Simulation summary

Task: estimate the the RPA on formation and cohesion (on PBEsol's orbitals) result for Heusler ScCu2Ga [Fm-3m].
Answer: atomisation energy per atom within the random phase approximation (RPA) 3.59 eV/atom and E_f (RPA) -0.41 eV/atom

Q: What does the RPA on formation and cohesion (on PBEsol's orbitals) give for orthorhombic Sr2Si [Pnma]?
A: The atomisation energy per atom within the random phase approximation (RPA) is 2.87 eV/atom and the E_f (RPA) is -0.42 eV/atom.
In experiments on Sr2Si (Pnma), the formation enthalpy is -119.1 kJ/mol (powder, 298 K, Knudsen effusion mass spectrometry and weight loss).

Q: What does the RPA on formation and cohesion (on PBE's orbitals) give for orthorhombic BaAlH5 [Pna21, no. 33]?
A: The atomisation energy per atom within the random phase approximation (RPA) is 2.82 eV/atom and the E_f (RPA) is -0.42 eV/atom.

Q: What does the RPA on formation and cohesion (on PBEsol's orbitals) give for ferruccite (NaBF4)?
A: The atomisation energy per atom within the random phase approximation (RPA) is 4.57 eV/atom and the E_f (RPA) is -3.08 eV/atom.
In the lab, NaBF4 (Cmcm) shows a formation enthalpy of -1844.7 kJ/mol (298 K).

Task: estimate the the RPA on formation and cohesion (on PBEsol's orbitals) result for wurtzite ZnS [P63mc, no. 186].
Answer: atomisation energy per atom within the random phase approximation (RPA) 2.87 eV/atom and E_f (RPA) -0.99 eV/atom
Measurements on ZnS (phase not stated) find a cohesive energy of 615.51 kJ/mol, or 3.1897 eV per atom (standard enthalpy of atomisation at 298 K) and a formation enthalpy of -206 kJ/mol, or -1.07 eV/atom (298 K).

Q: What does the RPA on formation and cohesion (on PBE's orbitals) give for hexagonal Ti2AlB6 [P6/mmm, no. 191]?
A: The atomisation energy per atom within the random phase approximation (RPA) is 5.72 eV/atom and the E_f (RPA) is -0.69 eV/atom.

Q: What does the RPA on formation and cohesion (on PBEsol's orbitals) give for quartz-type BPO4 [P3121, no. 152]?
A: The atomisation energy per atom within the random phase approximation (RPA) is 5.47 eV/atom and the E_f (RPA) is -2.39 eV/atom.

Q: What does the RPA on formation and cohesion (on PBEsol's orbitals) give for tetragonal Ba3TiO5 [I4/mcm, no. 140]?
A: The atomisation energy per atom within the random phase approximation (RPA) is 5.53 eV/atom.

Task: estimate the the RPA on formation and cohesion (on r2SCAN's orbitals) result for tetragonal ordered Li4Sn0.5Si0.5 [I41/a, no. 88].
Answer: atomisation energy per atom within the random phase approximation (RPA) 2.22 eV/atom

Q: What does the RPA on formation and cohesion (on PBEsol's orbitals) give for half-Heusler LiInSn [F-43m]?
A: The atomisation energy per atom within the random phase approximation (RPA) is 2.57 eV/atom.

Task: estimate the the RPA on formation and cohesion (on PBEsol's orbitals) result for LiVN2 [P41212].
Answer: atomisation energy per atom within the random phase approximation (RPA) 4.77 eV/atom and E_f (RPA) -0.74 eV/atom

Task: estimate the the RPA on formation and cohesion (on PBEsol's orbitals) result for NaCl-type ZrAs.
Answer: atomisation energy per atom within the random phase approximation (RPA) 5.59 eV/atom

Q: What does the RPA on formation and cohesion (on r2SCAN's orbitals) give for trigonal Li13Sn5 [P-3m1, no. 164]?
A: The atomisation energy per atom within the random phase approximation (RPA) is 2.40 eV/atom.

Task: estimate the the RPA on formation and cohesion (on PBEsol's orbitals) result for antipolar orthorhombic ZrO2.
Answer: atomisation energy per atom within the random phase approximation (RPA) 7.23 eV/atom
In experiments on ZrO2 (phase not stated), the cohesive energy is 7.6 eV per atom.

Task: estimate the the RPA on formation and cohesion (on PBEsol's orbitals) result for rhombohedral Li4Sn [R-3m, no. 166].
Answer: atomisation energy per atom within the random phase approximation (RPA) 2.17 eV/atom

Task: estimate the the RPA on formation and cohesion (on PBEsol's orbitals) result for cubic Ba2AuAs [Fm-3m, no. 225].
Answer: atomisation energy per atom within the random phase approximation (RPA) 3.48 eV/atom